DFT results

GeTe (germanium telluride) (No. 186)
functional: r2SCAN meta-GGA
remark: doubtful: it includes the strain energy of another functional's geometry
enthalpy of formation: 0.13 eV atom⁻¹
measured: GeTe (R3m): formation enthalpy = -33.5 kJ/mol

CdSiN2 (No. 160), under 4 GPa
functional: GGA-PBE
atomic volume: 12.2 A^3/atom

ordered Na0.5Li0.5SbF6 (No. 166), +0.8% biaxial strain parallel to (10-10)
functional: GGA-PBE
lattice strain Δd/d0 of the (10-10) planes: -0.832 %

TiCu4S4 (No. 121), -1.5% biaxial strain parallel to (001)
functional: GGA-PBEsol
unit-cell parameter a: 5.277 Å
lattice constant c: 10.65 Å
crystallographic density Dx: 4.819 g/cm3
average nearest-neighbor distance ⟨dNN⟩: 2.281 Å
shortest center-to-vertex distance in the Ti coordination polyhedron: 2.282 Å
longest center-to-vertex distance in the Ti coordination polyhedron: 2.282 Å

Ga5N2Sb3 (No. 44), under 3 GPa
functional: r2SCAN meta-GGA
density of states within about 0.2 eV of the Fermi energy: 0.214 states/eV per atom

Fe3Ni2Co (No. 156)
functional: GGA-PBEsol
magnetic moment: 1.77 Bohr magnetons per atom

HgZrCO (P3m1)
functional: mBJ
computed smallest valence-to-conduction band gap at the same k-point: 2.769 eV

Al7As4Sb3 (R3m)
functional: HSE06 hybrid DFT
computed smallest valence-to-conduction band gap at the same k-point: 1.252 eV

ordered InSb0.5As0.5 (No. 8), R3m ordered phase
functional: PBE+D4
total-energy difference E − E(ordered Cm): 12.59 meV atom⁻¹

ordered Mg0.25Hg0.25Zn0.5S (No. 156), -1.2% biaxial strain parallel to (0001)
functional: HSE06@PBE
computed smallest valence-to-conduction band gap at the same k-point: 1.847 eV

ordered MoS0.5SeTe0.5 (No. 156), -1.5% uniaxial strain parallel to [0001]
functional: PBE+D3(BJ)
unit-cell parameter a: 3.296 Å
lattice constant c: 12.60 Å
crystallographic density Dx: 7.134 g/cm3
average nearest-neighbor distance ⟨dNN⟩: 2.518 Å
shortest center-to-vertex distance in the S coordination polyhedron: 2.424 Å
longest center-to-vertex distance in the S coordination polyhedron: 2.424 Å

Zn4PbSe5 (No. 139), under 6 GPa
functional: vdW-DF
density of states within about 0.2 eV of the Fermi energy: 0.147 states/eV per atom

NbZr3C4 (No. 166), -2% biaxial strain parallel to (0001)
functional: GGA-PBEsol
computed band-gap energy: 0.00 eV

ZnGaAlO4 (No. 160)
functional: GGA-PBE
computed band-gap energy: 1.78 eV

Zn2PBr, two-dimensional structure, -0.75% uniaxial strain along the shortest lattice vector
functional: revPBE+SOC
remark: doubtful
electron affinity (EA): 3.72 eV

ordered Zr0.25Ti0.75Si (No. 6)
functional: PET-OMAD-S (machine-learned potential)
enthalpy of formation: -0.88 eV atom⁻¹

TaWMoP3 (P3m1)
functional: DFT-LDA
atomic volume: 14.4 A^3/atom

LaAgNCl (No. 160)
functional: r2SCAN meta-GGA
mh* (harmonic average over directions): 1.242 m0

Ga5InTe6, two-dimensional structure, biaxial in-plane strain ε = +2.4%
functional: r²SCAN+D3(BJ)
mh* (harmonic average over directions): 0.532 m0

Al3P2As (Imm2), on the lattice of Ga3P2As
functional: GGA-PBEsol
remark: doubtful
me*: 0.31 m0

ordered Hf0.25Zr0.75O2 (No. 121), -1.6% biaxial strain parallel to (110)
functional: GGA-PBE
computed band-gap energy: 4.04 eV

TiAgSc2N4 (No. 187), -1.5% biaxial strain parallel to (0001), zero out-of-plane strain
functional: GGA-PBEsol
average nearest-neighbor distance ⟨dNN⟩: 2.024 Å
shortest center-to-vertex distance in the Ag coordination polyhedron: 2.034 Å
longest center-to-vertex distance in the Ag coordination polyhedron: 2.034 Å

ordered Ga0.75Al0.25P (No. 38), under 3 GPa
functional: GGA-PBEsol
remark: doubtful
me*: 0.41 m0

ordered In0.25Ga0.75Te0.5Se0.5 (No. 156)
functional: vdW-DF-cx
enthalpy of formation: -0.42 eV atom⁻¹

CO2 (carbon dioxide) (No. 119)
functional: GGA-PBE
remark: doubtful
mh* (harmonic average over directions): 2.175 m0

GeSi3O8 (C2/m), +0.5% biaxial strain in the (100) plane
functional: GGA-PBE
atomic volume: 8.5 A^3/atom

demicheleite-(Br) (bismuth sulfobromide), +0.75% uniaxial strain parallel to [010]
functional: PBE0@PBE
computed smallest valence-to-conduction band gap at the same k-point: 3.391 eV
measured: BiSBr (Pnma): smallest direct gap = 1.97 eV (nanostructure, diffuse reflectance)

ordered In0.75Ga0.25Te0.5Se0.5 (No. 22)
functional: HSEsol
computed band-gap energy: 0.40 eV

HfTi2VO8 (Cmmm)
functional: DFT-LDA
remark: doubtful
density of states within about 0.4 eV of the Fermi energy: 0.294 states/eV per atom
spin polarization ratio near the Fermi energy: 77.16 %

InGa3Se3S (P3m1), +2% biaxial strain in the (0001) plane
functional: PBE+D3(BJ)
unit-cell parameter a: 3.863 Å
lattice constant c: 15.77 Å
crystallographic density Dx: 4.831 g/cm3
average nearest-neighbor distance ⟨dNN⟩: 2.507 Å
shortest center-to-vertex distance in the In coordination polyhedron: 2.621 Å
longest center-to-vertex distance in the In coordination polyhedron: 2.623 Å

Re3MoS5Se3 (Pm)
functional: PBE+D3(BJ)
atomic volume: 17.9 A^3/atom

B2 W0.5Mo0.5
functional: MACE-MPA-0 (machine-learned potential)
bulk elastic modulus: 343 GPa